DFT results

Ge11Si5 (Cm), Sb substituting for Ge (site 8 of 11), 1 in 33
functional: PBEsol
remark: doubtful
computed largest spacing between adjacent energy levels near the Fermi level: 0.235 eV

rhombohedral Ge1 Mg1 O6 Sn2 (R3), lead at the tin position (site 2 of 2), sublattice concentration 1/8
functional: TPSS
computed largest spacing between adjacent energy levels near the Fermi level: 1.140 eV
computed energy gap between occupied and unoccupied states: 1.140 eV

monoclinic Cd1 Mg2 Se2 Te1 (Cm), zinc at the cadmium position, sublattice concentration 1/6
functional: MN15
computed largest spacing between adjacent energy levels near the Fermi level: 3.983 eV
computed energy gap between occupied and unoccupied states: 3.983 eV

Ag1 Au1 Cl4, two-dimensional structure
functional: HSE06
computed largest spacing between adjacent energy levels near the Fermi level: 2.383 eV
computed energy gap between occupied and unoccupied states: 2.383 eV

triclinic Li4 Mo1 O5 (P-1), selenium at the oxygen position (site 1 of 5), sublattice concentration 1/20
functional: HISS
computed largest spacing between adjacent energy levels near the Fermi level: 3.001 eV
computed energy gap between occupied and unoccupied states: 3.001 eV

W2Mo3S5Se5 (Cm)
functional: rVV10
computed largest spacing between adjacent energy levels near the Fermi level: 0.835 eV
computed energy gap between occupied and unoccupied states: 0.835 eV

triclinic Al1 As2 In5 Sb4 (P1)
functional: HISS
computed largest spacing between adjacent energy levels near the Fermi level: 0.464 eV
computed energy gap between occupied and unoccupied states: 0.464 eV

Sr2PbO4-type Cd2SnO4, rhodium at the cadmium position, sublattice concentration 1/8
functional: TM
computed largest spacing between adjacent energy levels near the Fermi level: 0.259 eV
computed energy gap between occupied and unoccupied states: 0.000 eV

wurtzite ZnS, silicon at the zinc position, sublattice concentration 1/18
functional: LDA
remark: doubtful
computed largest spacing between adjacent energy levels near the Fermi level: 1.013 eV
experiment: undoped ZnS (2H, P63mc): band gap 3.91 eV (2 K, gap at Gamma)

cubic ZnO2, lead at the zinc position, sublattice concentration 1/16
functional: DD-r2SCANH
computed largest spacing between adjacent energy levels near the Fermi level: 5.138 eV
computed energy gap between occupied and unoccupied states: 5.138 eV
experiment: ZnO2 (Pa-3): band gap 4.6 eV (nanostructure, optical absorption)

rhombohedral ordered ZnS0.375Se0.625 (R3m)
functional: DD-r2SCANH+SOC
computed largest spacing between adjacent energy levels near the Fermi level: 2.623 eV
computed energy gap between occupied and unoccupied states: 2.623 eV

In5Ga2P7 (R3m), Si substituting for Ga (site 1 of 2), 1 in 6
functional: HSE06
computed largest spacing between adjacent energy levels near the Fermi level: 0.552 eV
computed energy gap between occupied and unoccupied states: 0.000 eV

monoclinic Br1 H1 K2 S1 (P2_1/m)
functional: HSE06
computed largest spacing between adjacent energy levels near the Fermi level: 4.550 eV
computed energy gap between occupied and unoccupied states: 4.550 eV

triclinic ordered In0.5Ga0.5Se0.875Te0.125 (P1)
functional: M06-SX
computed largest spacing between adjacent energy levels near the Fermi level: 0.819 eV
computed energy gap between occupied and unoccupied states: 0.819 eV

rhombohedral Hf1 S6 Zr2 (R-3), tin at the hafnium position, sublattice concentration 1/4
functional: HSE06+D3(BJ)
computed largest spacing between adjacent energy levels near the Fermi level: 1.454 eV
computed energy gap between occupied and unoccupied states: 1.454 eV

Cs3TeO3F3 (R3)
functional: r2SCAN-L
computed largest spacing between adjacent energy levels near the Fermi level: 3.216 eV
computed energy gap between occupied and unoccupied states: 3.216 eV